DFT (PBE) run on LiAgCu (Imma) finished: density of states within about 0.2 eV of the Fermi level = 0.311 states/eV per atom
DFT (PBE) run on BaAg2SnSe4 (I222), +1.5% [001] uniaxial strain finished: volume = 29.7 Å³/atom; vs experiment: unstrained BaAg2SnSe4 (I222): volume = 27.81 Å³/atom (298 K, diffraction)
DFT (PBEsol) run on Zr2InBiTe2 (P-4m2) finished: computed band gap = 0.00 eV
DFT (LDA) run on ordered Mg0.5Zn0.5O (Fd-3m) finished: energy relative to the R-3m order = 0.320 meV/atom
PBE+D3(BJ) run on BiInSb2Te6, sheet, biaxially strained in plane by +2.4% (remark: doubtful) finished: ionization energy = 5.10 eV
DFT (LDA) run on Ba2LaFe3O9 (P-3m1), -1% [11-20] uniaxial strain finished: lattice constant a = 5.423 Å, lattice constant c = 6.627 Å, density = 7.179 g/cm³, mean distance to the nearest neighbour = 2.060 Å, shortest distance from La to its first shell of neighbours = 2.618 Å, longest distance from La to its first shell of neighbours = 2.712 Å
DFT (PBE) run on cubic perovskite EuTiO3, -1% [110] uniaxial strain finished: computed band gap = 0.00 eV
DFT (PBEsol) run on NbWO5 (Amm2), -2.4% equibiaxial strain in (001) finished: lattice constant a = 3.734 Å, lattice constant b = 3.716 Å, lattice constant c = 13.21 Å, density = 6.467 g/cm³, mean distance to the nearest neighbour = 1.890 Å, shortest distance from Nb to its first shell of neighbours = 1.867 Å
DFT (PBEsol) run on Co2InSb (P2_1), -1.5% [001] uniaxial strain finished: volume = 15.0 Å³/atom
revPBE run on PtGe (F-43m) finished: computed band gap = 0.00 eV; vs experiment: PtGe (B31, Pnma): band gap = 0 eV (a metal, no gap)
DFT (PBEsol) run on HfSeO, sheet finished: lattice constant a = 3.414 Å, mean distance to the nearest neighbour = 2.293 Å, height between the outermost atoms = 2.534 Å, shortest distance from Hf to its first shell of neighbours = 2.126 Å, longest distance from Hf to its first shell of neighbours = 2.126 Å
WC run on ζ′-Ag2Ga finished: density of states within about 0.2 eV of the Fermi level = 0.282 states/eV per atom
PET-MAD-S 1.6 (machine-learned potential) run on ordered KPbP0.5Sb0.5 (P3m1) finished: volume = 34.5 Å³/atom
DFT (r2SCAN) run on WSi3O8 (C2) (remark: doubtful: a missing or small moment may come from starting with too little spin, or none) finished: mean electron mass = 3.44 m_e
rev-vdW-DF2 run on TiPtSe4 (P-3m1), +1% biaxial strain in the (0001) plane finished: strain normal to the (0001) plane = -1.028 %
DFT (PBE) run on MgZn5O6 (P3m1), -3% equibiaxial strain in (10-10) finished: computed smallest direct gap = 1.201 eV
MACE-MPA-0 (machine-learned potential) run on ScAlO3 (R3c) (remark: without LO-TO splitting) finished: top optical phonon = 694 cm-1
DFT (PBE) run on cubic CsPbF3 (Pm-3m) finished: volume = 23.6 Å³/atom; vs experiment: volume = 21.77 Å³/atom (diffraction)
DFT (LDA) run on Pt2SeTe, sheet, on the lattice of Pt2STe finished: mean distance to the nearest neighbour = 2.489 Å, height between the outermost atoms = 4.076 Å, mean distance from the Se site to its 3 nearest neighbours = 2.413 Å
MACE-MPA-0 (machine-learned potential) run on TaVMoC3 (P3m1) finished: elastic constant C44 = 177.1 GPa
DFT (LDA) run on pyrochlore Bi2Ru2O7, (001) in-plane biaxial strain of +1%, no out-of-plane cell relaxation finished: computed band gap = 0.00 eV
DFT (PBEsol) run on cubic InN, -0.8% equibiaxial strain in (001) (remark: without LO-TO splitting) finished: top optical phonon = 466 cm-1; vs experiment: InN (F-43m): highest zone-centre phonon = 457 cm⁻¹ (film, Raman scattering)
HSE06@PBE run on rhombohedral KNbO3 (R3m) finished: computed smallest direct gap = 4.827 eV
DFT (PBEsol) run on ordered BaHf0.5Zr0.5O3 (P4/mmm), -0.5% [110] uniaxial strain finished: lowest optical phonon at the zone centre (negative if imaginary) = 78.97 cm⁻¹, mean electronic relative permittivity = 4.830, long-wavelength refractive index (mean over directions) = 2.198